- hexagonal MgZn$_2$O$_3$ in #186, Fe substitutional on Zn (site 1 of 2), 1 in 12: PBEsol (remark: doubtful: the moment doesn't fit the electron count, so bands are partly filled on this k-mesh) total magnetization of the cell 4.36 Bohr magnetons, maximum spin magnetic moment on a single atom 3.621 Bohr magnetons
- YAlO3 in R-3c, (11-20) surface, 10.6 Å film: HSE06@PBE E$_{vac}$ − E$_{VBM}$ 7.74 eV
- hcp Sc, (10-11) facet, 5.0 Å film: LDA (remark: doubtful: the average over energy may be far from the value at the Fermi level itself, and can even change the other way) density of states within about 0.2 eV of the Fermi energy 2.416 states/eV per atom
- monoclinic SrMgO$_4$ in #14: PBEsol calculated density 4.091 g/cc, avg. NN distance r$_{NN}$ 1.736 Å, a 5.143 Å, lattice parameter b 4.937 Å, unit-cell edge length c 5.628 Å, angle β between the conventional lattice vectors a and c 91.85 deg
- SnCd2Se2Te in P3m1, (11-20) surface, 4.2 Å film: PBE (remark: doubtful: it includes the strain energy of another functional's geometry) surface formation energy 0.09 J m-2
- rhombohedral Zr$_2$CN in #166, (11-20) facet, 8.2 Å film: PBEsol avg. NN distance r$_{NN}$ 2.203 Å, distance between the top and bottom atomic planes of the slab 6.477 Å, closest atom–atom distance 2.157 Å
- rock-salt YN in Fm-3m, (110) surface, 8.6 Å film: PBE electron work function 2.61 eV
- orthorhombic W$_2$Mo$_2$Ge$_3$Si$_5$ in #38, Sn substitutional on W (next to 3 Ge and 7 Si), 25% Sn: r²SCAN a 9.362 Å, lattice parameter b 4.659 Å, unit-cell edge length c 8.065 Å, mean distance between the dopant and its 10 nearest neighbours 2.780 Å, volume change per atom 4.471 %
- orthorhombic InOCl in #59, 2D sheet, 2 layers: PBE+D3(BJ) E$_{vac}$ − E$_{VBM}$ 7.68 eV
- monoclinic Sb$_4$SeTe$_5$ in #12, (010) facet, 6.3 Å film: r²SCAN electron work function 4.89 eV
- monoclinic Sn$_3$Ge$_2$SiN$_8$ in #6, neutral Sn vacancy (site 1 of 3), 28-atom cell, from the pure elements: LDA (remark: doubtful: it includes the strain energy of another functional's geometry) E$_{form}$ 8.73 eV
- orthorhombic Al$_2$SeS in #31, (100) facet, 9.4 Å film: HSE06@PBE calculated band gap 1.73 eV
- rhombohedral CoFe in #166, (11-20) facet, 5.1 Å film: PBE electron work function 4.15 eV
- trigonal AgAlS$_2$ in #156: r²SCAN calculated lowest direct band-gap energy E$_{dir}$ 2.540 eV; vs measured: AgAlS2 (chalcopyrite, I-42d): band gap 3.13 eV
- monoclinic HfVSe$_4$ in #12, 2D sheet, 1 layer: HSE06 calculated band gap 0.00 eV
- monoclinic YInScAlN$_4$ in #10: PET-OMat-S+D3(BJ) (machine-learned potential) ΔE$_f$ -1.23 eV per atom
- hexagonal CdS, Ga substitutional on Cd, 1 in 18: BLYP (remark: doubtful: it includes the strain energy of another functional's geometry) ΔE$_{sub}$ 0.88 eV
- monoclinic Li$_2$VAlO$_4$ in #10, Hg substitutional on Al, 1 in 4: PBE a 5.204 Å, lattice parameter b 2.910 Å, unit-cell edge length c 5.215 Å, mean distance between the dopant and its 6 nearest neighbours 2.306 Å, volume change per atom 5.847 %
- cubic Ni in #225: PBE density of states within about 0.2 eV of the Fermi energy 1.546 states/eV per atom, Fermi velocity averaged over the Fermi surface 3.040 10⁵ m/s, near-E$_F$ spin polarization -78.90 %, maximum spin magnetic moment on a single atom 0.636 Bohr magnetons; vs measured: ordered moment 0.6 μB (for Ni, reduced to saturation at 0 K)
- rhombohedral Cu$_2$InAlO$_4$ in #166, (11-20) facet, 6.1 Å film: r²SCAN electron affinity 4.05 eV
- orthorhombic RbNa$_2$BO$_3$ in #59, H substitutional on O (5-fold site), 16.7% H: r²SCAN (remark: doubtful) total magnetization of the cell 0.100 Bohr magnetons, maximum spin magnetic moment on a single atom 0.003 Bohr magnetons
- triclinic HfSi$_2$GeO$_8$ in #2: TPSS (remark: doubtful: it includes the strain energy of another functional's geometry) enthalpy of mixing ΔH$_{mix}$ from the C2/m end members Hf$_3$GeO$_8$ and Si$_3$GeO$_8$ 77.22 meV per atom
- TaMnFe4 in P63mc: RPBE density of states within about 0.4 eV of the Fermi energy 1.135 states/eV per atom, near-E$_F$ spin polarization -7.10 %, maximum spin magnetic moment on a single atom 2.966 Bohr magnetons
- trigonal Hf$_2$ZrC$_2$N in #156, Sn substitutional on Hf (next to 6 C), under +2.4% of biaxial strain in the (0001) plane, 25% Sn: PBE a 3.356 Å, unit-cell edge length c 7.982 Å, mean distance between the dopant and its 6 nearest neighbours 2.404 Å, volume change per atom 0.663 %
- TaNbVCN2 in Pm: PBEsol density of states within about 0.4 eV of the Fermi energy 0.293 states/eV per atom, enthalpy of mixing ΔH$_{mix}$ from the P-6 end members TaNbVN$_3$ and TaNbVC$_3$ -23.95 meV per atom
- Na2TiMoO6 in R3, no. 146: PBEsol a 5.385 Å, unit-cell edge length c 13.37 Å
- hexagonal NbSiC$_2$ in #186, (11-20) facet, 4.8 Å film: PBE electron work function 4.04 eV
- monoclinic Zr$_3$S$_4$Se$_2$ in #12, 2D sheet, 2 layers: LDA orientationally averaged effective hole mass (harmonic average) 0.196 m0
- monoclinic Ag in #12, (100) facet, 5.9 Å film: SCC-DFTB (tight binding) calculated band gap 0.00 eV; vs measured: bulk Ag (Fm-3m): band gap 0 eV (a metal, no gap)
- anosovite-type Ta$_3$N$_5$, (010) facet, 10.2 Å film: RPBE (remark: doubtful: it includes the strain energy of another functional's geometry) surface formation energy 1.31 J m-2
- D023 ZrAl$_3$, neutral Zr vacancy, 32-atom cell, Zr-rich: PBEsol E$_{form}$ 2.94 eV
- rhombohedral Cs$_4$HfZrBr$_{12}$ in #166: PBE calculated band gap 2.78 eV